Computed values

According to LC-ωPBE, VMoO5 (space group P4/n, #85) (using the Hubbard-U-corrected r2SCAN-rVV10 structure) has a computed band gap of 8.87 eV. When it is measured, the optical gap is 0.9 eV (direct allowed plot, lower of two edges, photoacoustic spectroscopy). At the vdW-DF3-opt2 level, K3Nb2AsSe11 (space group Cc, #9) shows a computed band gap of 1.04 eV. At the HSE06 level, RbY(TeO3)2 (space group Pnma) shows a computed band gap of 4.47 eV. At the B3LYP level, Tl2Hg3Se4 (space group C2/c, #15) (lattice parameters and atomic positions from r2SCAN+rVV10) (remark: it relaxed far from the starting structure) shows a computed band gap of 2.13 eV. Measurements on Tl2Hg3Se4 (C2/c) find an optical gap of 1.57 eV (at an unstated temperature). At the HSE06+D3 level, zinc-blende HgSe shows a computed band gap of 0.00 eV. As measured, it has a band gap of 0.0 eV (zero-gap material). According to HSE06 with spin-orbit coupling, ThOSe (space group P4/nmm, #129) (structure relaxed at the r²SCAN level) has a computed band gap of 1.36 eV. In experiments on ThOSe (P4/nmm), the band gap is 1.65 eV (single crystal, single-crystal optical absorption). At the optB86b-vdW level, pyrite-type OsS2 (space group Pa-3) shows a computed band gap of 0.00 eV. When it is measured, the optical gap is 2.0 eV (298 K). At the r2SCANh level, CaTa4O11 (space group P6322) (on the r2SCAN structure) shows a computed band gap of 4.92 eV. In the lab, it shows a band gap of 4.4 eV (powder). According to an optimally tuned hybrid with spin-orbit coupling, scheelite-type PbWO4 (structure relaxed at the r²SCAN level) has a computed band gap of 4.67 eV. As measured, PbWO4 (I41/a) has an optical gap of 4.3 eV (exciton peak from polarized reflectivity). According to QSGW with the vertex, LiH (space group Fm-3m, #225) (structure relaxed at the r²SCAN level) has a computed band gap of 5.59 eV. At the G0W0@r2SCAN level, orthorhombic Cd2SnO4 (structure relaxed at the r²SCAN level) shows a computed band gap of 2.20 eV. At the HSE06, corrected for spin-orbit coupling level, BaMn2Sb2 (space group I4/mmm, #139) shows a computed band gap of 0.77 eV. As measured, it has a band gap of 0.41 eV (tetragonal ThCr2Si2-type, four-probe electrical resistivity). According to PBE+U, distorted inverse spinel LiCuVO4 has a computed band gap of 0.80 eV. Experiment gives it an optical gap of 2.15 eV (single crystal, along b, ellipsometry on cooling). At the PBE0 level, TiS3 (space group P2_1/m, #11) (lattice parameters and atomic positions from r2SCAN+rVV10) shows a computed band gap of 1.78 eV. In the lab, it shows a band gap of 1.3 eV. According to r2SCAN0, NaInO2 (space group R-3m, #166) has a computed band gap of 4.85 eV. As measured, it has a band gap of 3.9 eV (powder). At the RPBE level, Sr2CuO2Cl2 (space group I4/mmm, #139) (remark: it relaxed far from the starting structure) shows a computed band gap of 0.00 eV. Experimentally, Sr2CuO2Cl2 (I4/mmm) has an optical gap of 2.0 eV (roughly, at the peak of the charge-transfer exciton, at an unstated temperature, from the optical absorption spectrum). According to B3LYP, LiMnPO4 (space group Pnma, #62) has a computed band gap of 5.48 eV. At the G0W0@HSE06 level, RbTbSe2 (space group R-3m, #166) (lattice parameters and atomic positions from r2SCAN+rVV10) (remark: 4f levels left out) shows a computed band gap of 3.68 eV. According to rev-vdW-DF2, HgF (space group I4/mmm, #139) has a computed band gap of 1.65 eV. At the r2SCAN0 level, RhSi (space group P2_1/c, #14) shows a computed band gap of 0.32 eV. At the HSE06+D3 level, zinc-blende CdS shows a computed band gap of 2.20 eV. Experiment gives CdS (F-43m) a band gap of 2.42 eV (sphalerite, 298 K). At the PBE+D3 level, Cs2PdSe8 (space group I4_1/acd, #142) shows a computed band gap of 1.14 eV. According to LAK, MgAl2O4 spinel has a computed band gap of 6.39 eV. At the mBJ level, Eu3S4 (space group I-43d, #220) (structure relaxed at the r²SCAN level) shows a computed band gap of 0.00 eV. In experiments on Eu3S4 (I-43d), the optical gap is 1.7 eV (Th3P4 type, optical absorption edge).